compound, space group, case, method, remark, result, lab value
La₂P, I4/mmm, -, r²SCAN, -, atomic volume 27.4 Å^3/atom, -
BCo₂, Fddd, -, r²SCAN, -, atomic volume 8.6 Å^3/atom, BCo2 (I4/mcm): volume 8.85 Å³/atom (diffraction)
Cu₃Ge₄O₁₂Sr, Im3̄, under biaxial strain of +2% in the (001) plane, GGA-PBEsol, -, magnetic moment 0.15 Bohr magnetons per atom, -
Co₄IrRu, C2/m, -, BEEF-vdW, -, electronic DOS in a window of about ±0.2 eV centered on the Fermi energy 1.379 states/eV per atom; degree of spin polarisation around E_F -43.12 %; largest atomic spin magnetic moment 1.866 μB, -
AgCoCuSn, Pmmm, -, PET-OMat-S (machine-learned potential), -, B_0 116 GPa, -
Sn6Si3C, I-4m2, -, GGA-PBEsol, -, atomic volume 25.8 Å^3/atom, -
S₂Sn, R3̄m, at p = 3 GPa, r²SCAN, -, hole effective mass (harmonic mean over directions) 0.636 mₑ, -
Al₅Ga₃N₇Sb, P3m1, -, HSE, doubtful: it includes the strain energy of another functional's geometry, formation enthalpy -0.95 eV per atom, -
galena (PbS), Fm-3m, -0.5% biaxial strain in the (110) plane, PET-MAD-S 1.6 (machine-learned potential), without LO-TO splitting, maximum zone-center phonon frequency (no LO-TO splitting) 80 cm⁻¹, unstrained PbS (Fm-3m): highest zone-centre phonon 65 cm⁻¹ (at 300 K)
Ge₂SbScTe₅, P3m1, -, DFT-LDA, -, hole effective mass (harmonic mean over directions) 0.195 mₑ, -
Ta2Nb7, C2/m, at 4 GPa, PET-OMAD-S (machine-learned potential), -, atomic volume 17.1 Å^3/atom, -
Co₄GeMn₃, Cmmm, -, r²SCAN, -, computed band gap 0.00 eV, -